DFT results

Formula & Symmetry & experiment & Method & Volume [Å³/atom] \\
\hline
Mn-Pt compound Mn₃Pt & I4/mmm, #139 & Mn3Pt (Pm-3m): volume = 14.08 Å³/atom (diffraction) & DFT-r2SCAN & 14.6 \\
Hf2AuN & P63/mmc & - & DFT-PBEsol & 15.5 \\
ZrSi2-type hafnium digermanide & - & volume = 18.03 Å³/atom (diffraction) & DFT-r2SCAN & 17.8 \\
lead bromide fluoride & R3̄m, #166 & PbBrF (P4/nmm): volume = 22.10 Å³/atom (diffraction) & r²SCAN+rVV10 & 25.8 \\